Simulation summary

face-centered cubic Co (1 1 1) surface, 10.2 Å thick layer by DFT (PBE) => magnetic moment per atom 1.70 Bohr magnetons per atom
CuNi (1 0 0) surface [C2/m, no. 12], 9.9 Å thick layer by DFT (PBEsol) => magnetic moment per atom 0.19 Bohr magnetons per atom
CoPt2Ni [Pmmm], (110) surface, 4.3 Å film by DFT (PBE) => magnetic moment per atom 0.87 Bohr magnetons per atom
TaN, (11-20)-oriented slab, about 7 Å thick, with molybdenum in place of the outermost tantalum by DFT (PBE) => magnetic moment per atom 0.00 Bohr magnetons per atom
Au2Ti, (001)-oriented slab, ≈13-Å-thick layer by DFT (PBEsol) (remark: doubtful: the cells may be in different spin or electronic states, so their differences needn't come from the stated change) => magnetic moment per atom 0.01 Bohr magnetons per atom
B2 CoFe [Pm-3m], (110) surface, 11.9 Å film by vdW-DF => magnetic moment per atom 2.28 Bohr magnetons per atom
Li4MnFe3As4O16 [Pm] by r2SCAN meta-GGA (remark: not the ground state) => magnetic moment per atom 0.61 Bohr magnetons per atom
VO2, (100)-oriented slab, about 11 Å thick, with selenium in place of the outermost oxygen by HSE06+D3(BJ)-ATM => magnetic moment per atom 0.38 Bohr magnetons per atom
FeCoPd [I4mm], (100) surface, 4.2 Å film by DFT (PBE) => magnetic moment per atom 1.76 Bohr magnetons per atom
NiMnTe2 [R3m, no. 160], atomically thin sheet, 2L by rev-vdW-DF2 => magnetic moment per atom 0.85 Bohr magnetons per atom
1T-VTe2 [P-3m1], sheet, 1 layer by DFT-LDA => magnetic moment per atom 0.21 Bohr magnetons per atom
Ni, (0001)-oriented slab, about 10 Å thick, with gold in place of the outermost nickel by vdW-DF2 => magnetic moment per atom 0.34 Bohr magnetons per atom
FeCoNi2 [Pmm2], (110) surface, 8.1 Å film by r2SCAN meta-GGA => magnetic moment per atom 1.54 Bohr magnetons per atom
VCl3 [R-3], sheet, 2 layers by DFT-LDA => magnetic moment per atom 0.50 Bohr magnetons per atom
tetrataenite (FeNi) by r2SCAN meta-GGA => magnetic moment per atom 1.74 Bohr magnetons per atom [measured: FeNi (alloy, Fm-3m): saturation moment per atom = 1.64 μB (magnetic induction)]
CaMgMn3O8 [Cm] by revPBE => magnetic moment per atom 0.69 Bohr magnetons per atom
SnMnCu2 (0 0 1) surface [Cmcm, no. 63], 4.3 Å thick layer by DFT (PBEsol) => magnetic moment per atom 1.00 Bohr magnetons per atom
spinel GaFe2O4 by DFT (PBE) => magnetic moment per atom 1.29 Bohr magnetons per atom [measured: saturation moment per atom = 0.667 μB (spinel, slowly cooled)]